First-principles data

With PBE, we obtain for B2Te5 (I4/m) a computed band gap of 0.84 eV.
In experiments on Ge (Fd-3m), the volume is 22.63 Å³/atom (diffraction). Calculations on diamond-cubic Ge (Fd$\bar{3}$m) with PBEsol yield an atomic volume of 22.8 A^3/atom.
With PET-OMat-S (machine-learned potential), we obtain for W$_{3}$MoO$_{12}$ (I4mm) (remark: without LO-TO splitting) a maximum zone-center phonon frequency (no LO-TO splitting) of 996 cm^-1.
Calculations on FeN (Fm-3m) (on the lattice of VN) with PBE yield an average nearest-neighbor distance ⟨d$_{NN}$⟩ of 2.058 Å and an average distance from the Fe site to its 6 nearest neighbors of 2.058 Å.
Calculations on TiO$_{2}$ (P3$_{2}$21) with GFN1-xTB (tight binding) yield an energy relative to the P3121 phase of 0.00 meV atom⁻¹.
With vdW-DF, we obtain for Zr$_{4}$Hf$_{3}$N$_{7}$ (C2/m) an electronic density of states near the Fermi level (within about 0.4 eV) of 0.296 states/eV per atom.
Calculations on Cs2IBr (Fm-3m) (+0.8% biaxial strain in the (001) plane) with PBE yield a computed min. direct gap of 3.859 eV.
Calculations on HfZrTi2Si8 (Cm) (+2.4% biaxial strain in the (001) plane, other dimensions held) with PBE yield an electronic density of states near the Fermi level (within about 0.4 eV) of 0.311 states/eV per atom and an average of the two in-plane principal stresses (tension taken as positive) of 7.630 GPa.
With r²SCAN, we obtain for a two-dimensional structure of AlGaP$_{2}$S$_{6}$ an E$_{vac}$ − E$_{VBM}$ of 5.26 eV.
When PbS0.5Se0.5 (alloy, Fm-3m) at ambient pressure is measured, the band gap is 0.33 eV (300 K). With PBE0, we obtain for Pb$_{2}$SSe (R$\bar{3}$m) (under 1.5 GPa) a computed band gap of 1.21 eV.
With HSE06@PBE, we obtain for a sheet of In2SeS (remark: doubtful) an electron affinity χ of 4.30 eV.
Calculations on TaCoRe (P3m1) with MACE-MPA-0 (machine-learned potential) yield an atomic volume of 14.9 A^3/atom.
Calculations on Fe$_{3}$SnSi (R3m) ((0001) biaxial strain, ε = -1%) with PBE yield an electronic density of states near the Fermi level (within about 0.2 eV) of 0.691 states/eV per atom, a spin polarisation near the Fermi level of -16.00 %, a maximum local spin moment of 1.922 μ_B, a strain energy E$_{s}$ of 3.212 meV atom⁻¹ and an average of the two in-plane principal stresses (tension taken as positive) of -3.250 GPa.
With PBEsol, we obtain for Ba2ZrPbO6 (P4/mmm) (remark: doubtful) a m$_{h}$* (harmonic average over directions) of 1.162 m₀.
With r²SCAN, we obtain for FeCoCu (P3m1) an electronic density of states near the Fermi level (within about 0.2 eV) of 0.998 states/eV per atom, a Fermi-surface average of v$_{F}$ of 2.714 10⁵ m/s, a spin polarisation near the Fermi level of -72.96 % and a maximum local spin moment of 2.695 μ_B.
With PBEsol, we obtain for MgZn$_{3}$O$_{4}$ (I$\bar{4}$2m) ((001) biaxial strain, ε = -1.2%) a strain energy E$_{s}$ of 1.286 meV atom⁻¹ and an average of the two in-plane principal stresses (tension taken as positive) of -1.200 GPa.